Simulation summary

PbCdTe2 in Imma by DFT (PBEsol) → theoretical density 7.911 g/cm³, average nearest-neighbor distance 3.065 angstrom, a 8.805 angstrom, b 12.44 angstrom, lattice parameter c 8.809 angstrom
CrFe3O6 in R3 by r2SCAN meta-GGA → magnetic moment per atom 0.80 μB per atom
Mg5S4Se in I4/mmm by DFT (PBE) (remark: doubtful) → m_e* 0.34 m_0
Ni2PAsSe6 in Cm by rev-vdW-DF2 → volume 20.9 Å³ per atom
Bi2S3, 2D sheet, biaxial in-plane strain ε = -2% by PET-MAD-S 1.6 (machine-learned potential) → E_strain 5.975 meV/atom, mean in-plane stress (σ_xx + σ_yy)/2 (negative in compression) -1.745 N/m
SiGe in Amm2, +2.4% biaxial (100) strain at constant perpendicular cell length by Tersoff (force field) → E_strain 15.51 meV/atom, average in-plane stress (tensile positive) 4.607 GPa
MgZnPI, 2D sheet, +1% in-plane uniaxial strain perpendicular to the shortest lattice vector by HSE06@PBE (remark: doubtful) → CBM depth below vacuum 1.90 eV
cassiterite (SnO2) by MS2 → theoretical smallest direct gap 1.391 eV; vs measured: band gap 3.7 eV (rutile, 0 K)
NbW3Si8 in Cmmm, +1% uniaxial strain parallel to [010] by MACE-MPA-0 (machine-learned potential) → volume 13.8 Å³ per atom
MnP in Pnma by DFT (PBEsol) → DOS within ~0.4 eV of E_F 0.711 states/eV per atom, spin polarization ratio near the Fermi energy -20.96 %, largest atomic spin magnetic moment 1.317 μB; vs measured: ordered moment 1.29 μB (for Mn, roughly, in the ferromagnetic phase)
CaMg14Nb in P-6m2, (0001) in-plane biaxial strain of -1.6% by DFT (PBEsol) → volume 22.1 Å³ per atom
AgCuIn2 in Pmm2, at 8 GPa by DFT-LDA → DOS within ~0.2 eV of E_F 0.250 states/eV per atom, mean magnitude of the group velocity on the Fermi surface 9.699 10⁵ m/s
ScInO2Se in P2/m, at 15 GPa by DFT (PBEsol) → theoretical energy gap 0.00 eV
BP in P63/mmc by rev-vdW-DF2 (remark: without LO-TO splitting) → highest optical phonon frequency at Γ 961 1/cm; vs measured: BP (zinc blende, F-43m): highest zone-centre phonon 794 cm⁻¹ (300 K, Raman scattering)
ZrSiS4 in Cmmm by DFT (PBE) → E_form -0.86 eV per atom
WMo5C6 in Amm2, ε = -1.5% along [001], all other strain components zero by DFT (PBEsol) → average nearest-neighbor distance 2.169 angstrom, min. Mo–1NN distance 2.167 angstrom, distance from Mo to its farthest first-shell neighbor 2.180 angstrom